Calculated properties

With r2SCAN+D3(BJ), we obtain for Zr₄SO₃H₄Br₄ (R3m) a mean atomic volume of 16.3 Å3/atom.

With MACE-MPA-0 (machine-learned potential), we obtain for praseodymium aluminum germanide (PrAlGe) (I4₁md) a mean atomic volume of 22.8 Å3/atom. Experimentally, it has a volume of 22.07 Å³/atom (diffraction).

With r2SCAN, we obtain for a Rb₄OBr₂(1 0 0) slab (I4/mmm) (8.1 Å film) an EA of 1.37 eV.

Calculations on a (0 0 1)-oriented surface of rhodium niobium oxide (RhNbO₄) (P2/c) (10.2 Å film) with HSE06 yield an IP of 6.90 eV.

With r2SCAN+rVV10, we obtain for a vanadium-for-chromium substitution (site 1 of 2) in chrome carbide (Cr₃C₂) (Cmcm) (1 in 18) an energy of substitution of -0.89 eV.

With r2SCAN, we obtain for the (010) surface of MnFe3PtNi3 (Imm2) (9.0 Å film) an E_vac − E_F of 4.51 eV.

With r2SCAN, we obtain for a manganese-for-niobium substitution (site 1 of 2) in niobium nickel antimonide (Nb₃Ni₅Sb₅) (P1) (1 in 6) (remark: doubtful: the moment doesn't fit the electron count, so bands are partly filled on this k-mesh) a total spin magnetic moment of the cell of 2.113 μ_B and a largest local magnetic moment (spin contribution) of 3.825 μ_B.

With r2SCAN+rVV10, we obtain for a neutral chlorine vacancy in CaH₁₂O₆Cl₂ (P321) (42-atom cell) a theoretical largest energy gap near the Fermi level of 3.893 eV and a theoretical energy of the lowest unoccupied state relative to the highest occupied state of 0.217 eV.

With r2SCAN, we obtain for MgMnSn intermetallic (P4/nmm) a length of lattice vector a of 4.305 angstrom and a lattice parameter c of 6.860 angstrom.

With SG4, we obtain for the (100) surface of InAl2NP2 (Imm2) (7.5 Å film) an EA of 3.82 eV.

Calculations on a (1 0 0)-oriented surface of Nb₂Al₃ intermetallic (C2/m) (10.4 Å film) with LDA yield a N(E) within ~0.2 eV of E_F of 0.562 states/eV per atom.

With HSE06, we obtain for the (010) surface of La6P5S (C2/m) (6.3 Å film) a N(E) within ~0.2 eV of E_F of 0.300 states/eV per atom.

Calculations on ordered GaSc₁.₅Al₀.₅N₂P (Cm) with PBEsol (remark: doubtful) yield a direction-averaged hole mass m_h (harmonic mean) of 1.538 m0.

Calculations on a neutral Ba vacancy (site 1 of 2) in Ba3TaSn2O9 (P4/mmm) (30-atom cell, from the pure elements) with PBEsol yield a defect formation enthalpy ΔH_f of 3.76 eV.

With r2SCAN, we obtain for a silicon-for-iron substitution (4-fold site) in ferrosoferric oxide (Fe₃O₄) (I4₁/amd) (1 in 12) (remark: doubtful: two programs disagree under PBEsol) a N(E) within ~0.4 eV of E_F of 0.438 states/eV per atom.

Calculations on a lithium-for-nickel substitution in wolframite-type nickel molybdate (25% Li) with TASK (remark: not the ground state) yield a total spin magnetic moment of the cell of 7.012 μ_B and a largest local magnetic moment (spin contribution) of 1.781 μ_B.

With LDA, we obtain for a (1 1 0)-oriented surface of VMnRuCo intermetallic (F4̄3m) (8.2 Å film) (remark: doubtful) a N(E) within ~0.2 eV of E_F of 1.123 states/eV per atom, a DOS spin polarization near E_F of 15.77 % and a largest local magnetic moment (spin contribution) of 3.683 μ_B.

Calculations on ordered GaSe₀.₇₅S₀.₂₅ (P6̄m2) with PBEsol+D3(BJ) yield a theoretical largest energy gap near the Fermi level of 0.820 eV and a theoretical energy of the lowest unoccupied state relative to the highest occupied state of 0.820 eV.

Calculations on a neutral sulfur vacancy (next to 3 Mg and 3 Sr) in strontium magnesium sulfide (Sr₂MgS₃) (P3̄m1) (24-atom cell, from the pure elements) with r2SCAN+rVV10 yield a defect formation enthalpy ΔH_f of 5.24 eV.

Calculations on PdNi7Ge4 (Pm) with HSE06 yield a N(E) within ~0.4 eV of E_F of 0.284 states/eV per atom.

With HSE06, we obtain for a (1 1 0)-oriented surface of Mn₄Fe₂PtNi₃ intermetallic (P4mm) (6.0 Å film) (remark: doubtful) an E_vac − E_F of 4.40 eV.

Calculations on a V₃SiC(1 1 0) slab (Cmcm) (5.8 Å film) with HISS yield a N(E) within ~0.2 eV of E_F of 0.446 states/eV per atom.

With LDA, we obtain for Ru substituting for Al in FeAl (Pm-3m) (1 in 16) a N(E) within ~0.4 eV of E_F of 1.199 states/eV per atom, a DOS spin polarization near E_F of -36.41 % and a largest local magnetic moment (spin contribution) of 0.633 μ_B.

With PBEsol, we obtain for yttrium molybdenum nitride (YMoN₃) (P2₁/m) a mean atomic volume of 15.1 Å3/atom.

Calculations on mercury zinc telluride (Hg₂Zn₅Te₇) (I4̄m2) with r2SCAN yield a theoretical largest energy gap near the Fermi level of 0.783 eV and a theoretical energy of the lowest unoccupied state relative to the highest occupied state of 0.783 eV.

Calculations on a (1 0 1)-oriented surface of NiAuSn₄ intermetallic (P4/mmm) (11.2 Å film) with PBEsol yield an E_vac − E_F of 4.20 eV.

Calculations on a platinum-for-iridium substitution in Ta₃Ir intermetallic (Pm3̄n) (1 in 8) with LDA (remark: doubtful: it includes the strain energy of another functional's geometry) yield an energy of substitution of 0.14 eV.

Calculations on RhPtAl2 (P4/mmm) with SCAN yield a N(E) within ~0.4 eV of E_F of 0.260 states/eV per atom.

With r2SCAN, we obtain for NpAl₄ intermetallic (C2/c) (remark: not the ground state) a N(E) within ~0.4 eV of E_F of 0.520 states/eV per atom, a DOS spin polarization near E_F of 26.69 % and a largest local magnetic moment (spin contribution) of 3.710 μ_B.

Calculations on a copper-for-silicon substitution in RhSrGeSi₂ (I4mm) (1 in 10) with PBEsol yield a N(E) within ~0.4 eV of E_F of 0.408 states/eV per atom.

Calculations on an indium-for-tellurium substitution in SnTeS₄ (Pmn2₁) (1 in 4) with r2SCAN+D3(BJ) (remark: doubtful: the moment doesn't fit the electron count, so bands are partly filled on this k-mesh) yield a theoretical largest energy gap near the Fermi level of 0.621 eV and a theoretical energy of the lowest unoccupied state relative to the highest occupied state of 0.000 eV.

Calculations on a sheet of TiGeTe6 (C2/m) (1 layer) with HSEsol+SOC yield an IP of 5.00 eV.